Computed values

Within HSE, ZrCuSn (space group No. 187) (remark: doubtful: it includes the strain energy of another functional's geometry) is found to have an energy relative to the P63mc structure of 49.94 meV/atom.
Within PET-OMat-S (machine-learned potential), La₅Ag (space group No. 123) is found to have an elastic constant C44 of 21.89 GPa, a Poisson's ratio (Hill average) of 0.260, a longitudinal speed of sound in a polycrystal of 2.671 km/s, a transverse speed of sound in a polycrystal of 1.522 km/s and an elastic Debye temperature of 155.7 K.
Experimentally, Ti2Pd (I4/mmm) has a volume of 16.00 Å³/atom (diffraction). MoSi2-type Ti2Pd (space group I4/mmm) was studied in GGA-PBEsol, where its volume equals 15.5 Å³/atom.
Within r²SCAN, LaScO3 (space group R3c) is found to have an energy of formation of -3.86 eV/atom.
ordered Zr₂Sn₀.₅Ge₀.₅ (space group No. 74) was studied in PET-OMat-S (machine-learned potential), where its shear modulus (Hill average) equals 37.87 GPa, its Young's modulus (Hill average) equals 101.4 GPa, its highest zone-centre vibration of the computed cell equals 248.0 cm⁻¹, its energy of mixing from Zr2Ge and Zr2Sn in the P4/nmm structure equals 24.92 meV/atom, its Poisson's ratio (Hill average) equals 0.339 and its longitudinal speed of sound in a polycrystal equals 4.682 km/s.
TiMoSSe₃ (space group No. 156) ((0001) plane strained biaxially by -0.8%) was studied in HISS (remark: doubtful), where its computed smallest direct gap equals 1.273 eV.
Within r²SCAN, strontium hafnium selenide (SrHfSe₃) (space group No. 2) (remark: without LO-TO splitting) is found to have a top optical phonon of 224 cm-1.
HfPdNiAl (space group No. 186) was studied in GGA-PBEsol, where its density of states within about 0.2 eV of the Fermi level equals 0.595 states/eV per atom, its shear modulus (Hill average) equals 62.68 GPa, its Young's modulus (Hill average) equals 167.2 GPa, its elastic constant C11 equals 257.4 GPa, its elastic constant C12 equals 130.8 GPa and its elastic constant C13 equals 116.9 GPa.